formula	symmetry	functional	remark	result	expt.
rubidium copper vanadium sulfide Rb2CuVS4	No. 70	DFT-LDA	-	atomic volume 24 Å³ per atom	volume 26.55 Å³/atom (293 K, diffraction)
barium samarium titanium oxide BaSm2Ti4O12	No. 6	B3LYP	4f levels left out	calculated bandgap energy 4.1 eV	-
distorted-rutile NbO2	No. 88	DFT (PBEsol)	-	bulk modulus K 227 GPa	bulk modulus 234.19 GPa (tetragonal, 296 K, isothermal, Hill average from single-crystal constants, ultrasonic pulse)
CuHg(SeO3)2	No. 14	optB88-vdW	in its own antiferromagnetic order	net spin moment 0.0 Bohr magnetons per atom	-
orthorhombic Al2W3O12	-	HSEsol	-	ΔHf -2.5 eV/atom	-
iridarsenite (IrAs2)	-	HSE06 hybrid DFT	-	lattice parameter a 6.054 angstrom; b 6.073 angstrom; lattice parameter c 6.161 angstrom; angle β between lattice vectors a and c 113.10 deg	a = 6.055, b = 6.072, c = 6.159 Å (powder, on the paper's own axes)
niobium aluminum carbide Nb4AlC3	No. 194	HSE06 hybrid DFT	-	lattice parameter a 3.127 angstrom; lattice parameter c 24.116 angstrom	a = 3.13, c = 24.12 Å
barium manganese arsenide BaMn2As2	No. 139	r2SCANh	-	spin magnetic moment of Mn 4.16 μ_B	ordered moment 3.9 μB (ThCr2Si2 type, for Mn)
natrotantite (Na2Ta4O11)	-	DFT (PBE)	-	ΔHf -2.7 eV/atom	-
beta-FeSO4	-	revPBE	-	lattice parameter a 8.861 angstrom; b 7.056 angstrom; lattice parameter c 4.948 angstrom	a = 8.704, b = 6.801, c = 4.787 Å (293 K, diffraction, on the paper's own axes)
orthorhombic BaH2	-	MS2	-	lattice parameter a 6.793 angstrom; b 4.146 angstrom; lattice parameter c 7.822 angstrom	a = 6.792, b = 4.168, c = 7.858 Å (diffraction, on the paper's own axes)
beta-tungsten oxide (W10O29)	-	RPBE	-	lattice parameter a 12.345 angstrom; b 3.816 angstrom; lattice parameter c 24.070 angstrom; angle β between lattice vectors a and c 94.76 deg	a = 12.08, b = 3.782, c = 23.62 Å (polycrystal, powder X-ray diffraction, on the paper's own axes)
cerium ruthenium silicide CeRu2Si2	No. 139	optB88-vdW	-	bulk modulus K 144 GPa	-
Sr3Cr2O8	R-3m	r2SCAN0	-	spin magnetic moment of Cr 0.78 μ_B	-
hcp Cd	P63/mmc	RPBE	-	sound velocity, longitudinal 2.35 km/s; transverse sound speed cT 1.06 km/s; ΘD 121 K	longitudinal speed of sound 2.8 km/s, transverse speed of sound 1.5 km/s (293 K, isotropic solid), Debye temperature 209 K (calorimetric, low-temperature limit)
FeV2O4	Fd-3m	HSE06+D3	D3 may have made this false	bulk modulus K 182 GPa	-